Task: estimate the AM05 result for kotulskite (PdTe) (space group P6<sub>3</sub>/mmc) (-2.25% uniaxial strain along [0001]).
Answer: volume 21 Å³ per atom
Measurements on unstrained PdTe (P63/mmc) find a volume of 21.17 Å³/atom (diffraction).

Task: estimate the r2SCAN+SOC result for Ti<sub>3</sub>W<sub>2</sub>Al (space group P4/mmm).
Answer: volume 16 Å³ per atom